hexagonal ScCoGe [No. 189]; r2SCAN meta-GGA; volume: 15.6 Å³/atom
orthorhombic PbI2 [No. 51]; HSE06 hybrid DFT; theoretical band gap: 1.14 eV; vs experimental value: PbI2 (P-3m1): band gap = 2.3 eV
cubic Nb4Mn4GaSb3 [No. 215]; DFT (PBE); volume: 18.4 Å³/atom
Cs5Ag2Cl4 [P4/mmm]; r2SCAN, from the optical spectrum; plasma energy of the free electrons: 2.64 eV
BaPtBi3 [I4mm], wavelength: 633, thickness: 10; PBEsol, from the optical spectrum; plasma energy of the free electrons: 3.49 eV
TiOCl [Pmmn]; rev-vdW-DF2; volume: 16.2 Å³/atom; vs experimental value: volume = 17.06 Å³/atom (diffraction)
rhombohedral Pt2TeSe [No. 160]; r2SCAN+rVV10; energy of formation: -0.33 eV/atom
monoclinic K2Hg3Sn2F12 [No. 12]; r2SCAN+rVV10; theoretical band gap: 2.71 eV
rhombohedral Rb2KAu3As2 [No. 166]; r2SCAN+rVV10; volume: 28.8 Å³/atom
cubic Ag6In2H [No. 225]; r2SCAN meta-GGA; energy of formation: 0.06 eV/atom
ScNb2O2N3 [Cmcm]; HSE06 hybrid DFT; theoretical least direct gap: 2.13 eV
hexagonal FeBe3 [No. 194]; r2SCAN meta-GGA; energy of formation: -0.10 eV/atom